Simulation summary

crystal	space group	system	functional	remark	result	observed
AlGaO<sub>3</sub>	R3c	(0001)-plane biaxial strain: +1.6%, cell clamped out of plane	HSE06@PBE	-	calculated direct gap E<sub>g</sub>,dir 4.985 eV	AlGaO3 (alloy, R-3c): band gap = 6.45 eV (film, XPS energy-loss onset)
HfSiO4	P2	-0.75% uniaxial strain along [010]	PET-OMAD-S (machine-learned potential)	-	average volume per atom 18.5 Å³/atom	unstrained HfSiO4 (I41/amd): volume = 10.73 Å³/atom (diffraction)
S	P3<sub>1</sub>21	-	DFT (LDA)	-	average volume per atom 21.2 Å³/atom	S (Fddd): volume = 26.15 Å³/atom (293 K, diffraction)
ordered Sc<sub>0.5</sub>In<sub>0.5</sub>N	P4/mmm	[001] axis strained uniaxially by +1%	DFT (PBE)	-	average volume per atom 12.5 Å³/atom	-
ordered W<sub>0.25</sub>Mo<sub>0.75</sub>Se<sub>2</sub>	Pmm2	-	rev-vdW-DF2	-	average volume per atom 20.6 Å³/atom	-
Ga<sub>4</sub>NAs<sub>3</sub>	R3m	-	DFT (PBE)	-	average volume per atom 20.7 Å³/atom	-
ordered PbS<sub>0.5</sub>Se<sub>0.5</sub>	Fd-3m	-	DFT (PBEsol)	-	relative energy E<sub>rel</sub> (reference: R-3m ordering) -0.012 meV/atom	-
TaK<sub>2</sub>SbO<sub>6</sub>	Fm-3m	-	SevenNet-0 (machine-learned potential)	-	formation energy per atom -2.14 eV/atom	-
RbZn4As3	P4/mmm	-0.75% biaxial strain in the (001) plane	PET-OMat-S (machine-learned potential)	-	energy difference ΔE with respect to the unstrained lattice 0.596 meV/atom; average in-plane normal stress (+ tensile, − compressive) -0.535 GPa	-
InB<sub>5</sub>P<sub>6</sub>	Amm2	-	rev-vdW-DF2	-	average volume per atom 17.4 Å³/atom	-
Li<sub>3</sub>SbAs<sub>2</sub>Cl<sub>2</sub>	Fmm2	P = 3 GPa	MS2	-	DOS within ~0.2 eV of E<sub>F</sub> 0.132 states/eV per atom	-
Mo4S5Se3	Pm	Pm order with 35% unlike pairs	SevenNet-l3i5+D3(BJ) (machine-learned potential)	-	energy relative to the Pm ordering with 50% unlike pairs -3.693 meV/atom	-
otavite (CdCO3)	R-3c	+4.5% biaxial strain in the (0001) plane, other dimensions held	rVV10	-	hole conductivity effective mass (directional harmonic mean) 1.956 m0; energy difference ΔE with respect to the unstrained lattice 34.78 meV/atom; average in-plane normal stress (+ tensile, − compressive) 9.779 GPa	-
ordered Si<sub>0.5</sub>Ge<sub>0.5</sub>	Pmma	strained +1.8% in shear between [010] and [100]	DFT (PBEsol)	without LO-TO splitting	ω<sub>max</sub>(Γ) 480 cm-1	Si0.5Ge0.5 (diamond-type random alloy, Fd-3m): highest zone-centre phonon = 490 cm⁻¹ (film, 300 K, Raman scattering)
ZrOHCl	Pmm2	-1.6% biaxial strain in the (001) plane	CHGNet 0.3.0 (machine-learned potential)	doubtful: it relaxed to a cell whose proportions differ from the given one's by over 8%	average volume per atom 13.7 Å³/atom	-
Nb2Re2Se7Te	Pm	+3% biaxial strain in the (001) plane	PBE+D3(BJ)	-	a-axis length 6.158 Å; b lattice parameter 3.392 Å; cell parameter along the c axis 12.41 Å; calculated density 7.935 g/cm³; avg. NN distance r<sub>NN</sub> 2.574 Å; shortest Se–X distance (X in the first shell) 2.475 Å	-
Pr3CoGe3	C2/m	-	DFT (PBE)	-	formation energy per atom -0.70 eV/atom	-
Ga<sub>3</sub>Pd<sub>7</sub>	C2/m	(001)-plane biaxial strain: -3%, cell clamped out of plane	DFT (PBE)	-	energy difference ΔE with respect to the unstrained lattice 33.34 meV/atom; average in-plane normal stress (+ tensile, − compressive) -12.88 GPa	-
spinel Al<sub>2</sub>HgS<sub>4</sub>	-	-	PW91	-	average volume per atom 20.1 Å³/atom	Al2HgS4 (I-4): volume = 22.07 Å³/atom (diffraction)
Y4FeGa6Ge6	Im-3m	-	DFT (PBE)	-	maximum local spin moment 0.000 Bohr magnetons	-
LiI	P6<sub>3</sub>mc	(0001) plane strained biaxially by -1.5%	DFT (PBEsol)	-	average volume per atom 31.3 Å³/atom	unstrained LiI (Fm-3m): volume = 27.00 Å³/atom (diffraction)
MnFe2Co2	Imm2	-3% uniaxial strain along [100], other dimensions held	DFT (PBEsol)	doubtful	avg. NN distance r<sub>NN</sub> 2.361 Å; shortest Co–X distance (X in the first shell) 2.361 Å; largest Co–ligand distance in the first coordination shell 2.442 Å	-
WTa<sub>4</sub>C<sub>5</sub>	R-3m	(0001) plane strained biaxially by +1.5%	DFT (r2SCAN)	-	average volume per atom 11.2 Å³/atom	-
Cd<sub>3</sub>SeTe<sub>2</sub>	P3m1	-	PET-MAD-S 1.6 (machine-learned potential)	-	average volume per atom 33.1 Å³/atom	-
ordered HfSi<sub>0.5</sub>Ge<sub>0.5</sub>	Pmmm	-	DFT (PBE)	-	a-axis length 3.792 Å; b lattice parameter 3.929 Å; cell parameter along the c axis 4.960 Å; calculated density 10.28 g/cm³; avg. NN distance r<sub>NN</sub> 2.730 Å	-
In<sub>2</sub>Au	R3m	[0001] axis strained uniaxially by +1.5%	DFT (PBE)	-	a-axis length 3.676 Å; cell parameter along the c axis 19.29 Å; calculated density 9.416 g/cm³; avg. NN distance r<sub>NN</sub> 2.886 Å; shortest In–X distance (X in the first shell) 2.886 Å; largest In–ligand distance in the first coordination shell 2.887 Å	unstrained In2Au (Fm-3m): density = 10.3 g/cm³
rock-salt SnTe	Fm-3m	-	DFT (r2SCAN)	-	B<sub>0</sub> 44 GPa	bulk modulus = 45.7 GPa (cubic, single crystal, 80 K, from single-crystal elastic constants)
BaMg2Bi2	P-3m1	on the lattice of BaMg2Sb2	DFT (PBE)	-	avg. NN distance r<sub>NN</sub> 3.056 Å; mean distance between the bismuth site and the 4 closest atoms 2.941 Å	-
Ga4PAs2Sb	Cm	-	DFT (PBEsol)	-	formation energy per atom -0.25 eV/atom	-
ordered Hf<sub>0.5</sub>Ti<sub>0.5</sub>GeSi	F222	(010)-plane biaxial strain: +1.6%, cell clamped out of plane	DFT (PBE)	-	avg. NN distance r<sub>NN</sub> 2.689 Å; shortest Ti–X distance (X in the first shell) 2.710 Å; largest Ti–ligand distance in the first coordination shell 2.930 Å	-
Sn2Bi2Te5	Cm	on the lattice of Ge2Bi2Te5	DFT (PBEsol)	-	avg. NN distance r<sub>NN</sub> 3.009 Å; mean distance between the tin site and the 6 closest atoms 3.072 Å	-
ordered In<sub>0.5</sub>Al<sub>0.5</sub>N	P-6m2	-	PET-OMAD-S (machine-learned potential)	-	formation energy per atom -0.41 eV/atom	-